First-principles data

Q: What does hybrid DFT (HSE06) give for orthorhombic AgNbRb2Se4 (Fddd, orthorhombic)?
A: The calculated Eg (direct) is 2.65 eV.

Q: What does hybrid DFT (HSE06) give for cubic Ge3P4 (P-43m, cubic)?
A: The calculated Eg (direct) is 0.82 eV, the calculated band gap including spin-orbit coupling is 0.77 eV, the density is 3.99 g cm⁻³ and the formation energy with respect to competing phases is 54 meV per atom.

Task: estimate the hybrid DFT (HSE06) result for monoclinic tin dichloride difluoride (C2/c, monoclinic).
Answer: calculated Eg (direct) 4.41 eV and calculated band gap including spin-orbit coupling 4.23 eV

Q: What does hybrid DFT (HSE06) give for orthorhombic aluminum tetraoxycarbide (Cmc2_1, orthorhombic)?
A: The calculated Eg (direct) is 5.34 eV.

Task: estimate the HSE06+D3 result for orthorhombic Br2FSnTl (Imm2, orthorhombic).
Answer: calculated Eg (direct) 3.75 eV, calculated band gap including spin-orbit coupling 3.36 eV, density 6.11 g cm⁻³ and formation energy with respect to competing phases 42 meV per atom

Q: What does hybrid DFT (HSE06) give for cubic Cd3MgTe4 (P-43m, cubic)?
A: The calculated Eg (direct) is 2.00 eV.

Q: What does hybrid DFT (HSE06) give for tetragonal AgAsIn2Te2 (I-4m2, tetragonal)?
A: The calculated Eg (direct) is 0.52 eV.

Task: estimate the hybrid DFT (HSE06) result for MgGa2O4 (P21/c).
Answer: calculated Eg (direct) 4.51 eV

Task: estimate the hybrid DFT (HSE06) result for hexagonal Ge3Mg2O8 (P6_3mc, hexagonal).
Answer: calculated Eg (direct) 4.89 eV, calculated band gap including spin-orbit coupling 4.84 eV, density 4.92 g cm⁻³ and formation energy with respect to competing phases 49 meV per atom

Measurements on CuGaSSe (I-42d) find an optical gap of 1.92 eV (temperature not clearly stated, probably 77 K, absorption) and a band gap of 2.08 eV (experimental value quoted from Samanta).
Q: What does hybrid DFT (HSE06) give for monoclinic CuGaSSe (Cc, monoclinic)?
A: The calculated Eg (direct) is 1.74 eV and the calculated band gap including spin-orbit coupling is 1.72 eV.

Q: What does hybrid DFT (HSE06) give for rhombohedral Sb2Se2Te (R-3m, rhombohedral)?
A: The calculated Eg (direct) is 0.57 eV and the calculated band gap including spin-orbit coupling is 0.30 eV.

Task: estimate the hybrid DFT (HSE06) result for Gd3ScO6 (Ia-3).
Answer: calculated Eg (direct) 4.92 eV

Task: estimate the hybrid DFT (HSE06) result for trigonal Ga4O9V2 (P-3c1, trigonal).
Answer: calculated Eg (direct) 2.49 eV, density 5.92 g cm⁻³ and formation energy with respect to competing phases 50 meV per atom

Task: estimate the hybrid DFT (HSE06) result for SrSi7As10 (P1).
Answer: calculated Eg (direct) 1.50 eV and calculated band gap including spin-orbit coupling 1.27 eV

Q: What does r2SCAN+U give for Mn2V3O8 (C2/m)?
A: The calculated Eg (direct) is 1.00 eV.

In the lab, Fe3(PO4)2 (P21/c) shows a density of 3.94 g/cm³ (sarcopside, calculated from X-ray cell).
Task: estimate the hybrid DFT (HSE06) result for sarcopside ferrous phosphate (P2_1/c, monoclinic).
Answer: calculated Eg (direct) 3.95 eV, density 3.90 g cm⁻³ and formation energy with respect to competing phases -31 meV per atom

Q: What does hybrid DFT (HSE06) give for trigonal CsO6SbTe (P312, trigonal)?
A: The calculated Eg (direct) is 4.80 eV, the calculated band gap including spin-orbit coupling is 4.58 eV, the density is 4.85 g cm⁻³ and the formation energy with respect to competing phases is 7 meV per atom.

Task: estimate the hybrid DFT (HSE06) result for rhombohedral O3SnZr (R-3, rhombohedral).
Answer: calculated Eg (direct) 3.82 eV and calculated band gap including spin-orbit coupling 2.94 eV

Q: What does hybrid DFT (HSE06) give for melilite-type Ca2Ge2O7Zn?
A: The calculated Eg (direct) is 4.92 eV and the calculated band gap including spin-orbit coupling is 4.91 eV.

Q: What does hybrid DFT (HSE06) give for hexagonal N2ScTa (P6_3/mmc, hexagonal)?
A: The calculated Eg (direct) is 0.34 eV, the density is 9.92 g cm⁻³ and the formation energy with respect to competing phases is -92 meV per atom.

Q: What does HSE06+D3 give for orthorhombic AlCdSbTe (Pmm2, orthorhombic)?
A: The calculated Eg (direct) is 1.07 eV, the calculated band gap including spin-orbit coupling is 0.90 eV, the density is 5.27 g cm⁻³ and the formation energy with respect to competing phases is 70 meV per atom.

Task: estimate the hybrid DFT (HSE06) result for Pb2Sb2O7 (Ima2).
Answer: calculated Eg (direct) 3.34 eV

Task: estimate the hybrid DFT (HSE06) result for LaAuO3 (C2/m).
Answer: calculated Eg (direct) 3.55 eV

Task: estimate the hybrid DFT (HSE06) result for CdZnS2 (P-4m2).
Answer: calculated Eg (direct) 2.52 eV, calculated band gap including spin-orbit coupling 2.49 eV, density 4.45 g cm⁻³ and formation energy with respect to competing phases 18 meV per atom